N3 Nd4 S1 (Pm-3m)
functional: a learned potential, Reuss's bound at 300 K, on a structure that the potential relaxed and DFT didn't
KR (300 K, MLIP): 122.1 GPa

thenardite-type cadmium orthosilicate
functional: a learned potential, Reuss's bound at 300 K, on a structure that the potential relaxed and DFT didn't
KR (300 K, MLIP): 123.5 GPa
observed: bulk modulus 119.5 GPa (thenardite structure, high-pressure structure refinement)

B6 Co7 Gd3 Ni2 (Cmmm)
functional: a learned potential, Reuss's bound at 300 K, on a structure that the potential relaxed and DFT didn't
KR (300 K, MLIP): 188.7 GPa

B2 Ir1 Th1 (Pnma)
functional: PET-MAD, Reuss's bound at 300 K, on a structure that the potential relaxed and DFT didn't
KR (300 K, MLIP): 179.6 GPa

Ag1 Al1 Zn1 (Pnma)
functional: a learned potential, Reuss's bound at 300 K, on a structure that the potential relaxed and DFT didn't
KR (300 K, MLIP): 80.5 GPa

Bi1 Cd1 Na1 (F-43m)
functional: PET-OMAD, Reuss's bound at 300 K (on a structure that the potential relaxed and DFT didn't)
KR (300 K, MLIP): 31 GPa

As2 Ru1 Zr6 (P-62m)
functional: a learned potential, Reuss's bound at 300 K, on a structure that the potential relaxed and DFT didn't
KR (300 K, MLIP): 130.6 GPa

Ge5 Na2 Pd3 (Ibam)
functional: a learned potential, Reuss's bound at 300 K, on a structure that the potential relaxed and DFT didn't
KR (300 K, MLIP): 78.6 GPa

Ni2 P2 Tb1 (I4/mmm)
functional: a learned potential, Reuss's bound at 300 K, on a structure that the potential relaxed and DFT didn't
KR (300 K, MLIP): 150.3 GPa

Lu1 Zn12 (I4/mmm)
functional: a learned potential, Reuss's bound at 300 K, on a structure that the potential relaxed and DFT didn't
KR (300 K, MLIP): 78.9 GPa

filled skutterudite BaIr4As12
functional: a learned potential, Reuss's bound at 300 K, on a structure that the potential relaxed and DFT didn't
KR (300 K, MLIP): 134.5 GPa

Zn3V2O8 (P21/c)
functional: a learned potential, Reuss's bound at 300 K, on a structure that the potential relaxed and DFT didn't
KR (300 K, MLIP): 48.6 GPa
observed: Zn3V2O8 (Cmce): bulk modulus 115 GPa (powder, high-pressure XRD to 15 GPa)